crystal; space group; case; method; result; observed
baddeleyite-type NNbO; No. 14; -; r2SCAN; computed E_g^dir 2.046 eV; NNbO (P21/c): optical gap 2.1 eV (at an unstated temperature, on a film)
HfS2 (hafnium sulfide); No. 14; -; HSE06; computed E_g^dir 2.029 eV; -
Cd2Mg2S3Te; R3m; -; HSE06; computed E_g^dir 1.148 eV; -
Ag2Pb2S3 (silver lead sulfide); No. 12; -; LC-ωPBE; "computed E_g^dir 6.019 eV; modulus of rigidity (Hill average) 18.06 GPa; Young's modulus (Voigt–Reuss–Hill average) 46.47 GPa; Poisson's ratio (Hill) 0.287; aggregate compressional wave velocity V_P 2.943 km/s; S-wave velocity of the polycrystalline material 1.610 km/s"; -
GeO4Sr2; No. 40; (010) plane strained biaxially by -1%; HSE06; computed E_g^dir 4.946 eV; -
AlGaIn2P2Sb2; No. 8; (010) plane strained biaxially by -2.4%; HSE06; "computed E_g^dir 1.346 eV; total energy per atom referenced to zero strain 12.87 meV atom⁻¹; average in-plane normal stress (+ tensile, − compressive) -3.216 GPa"; -
N2OTi2; No. 12; -; HSE06; computed E_g^dir 1.745 eV; -
CS2; No. 15; -; M06-SX; computed E_g^dir 3.959 eV; -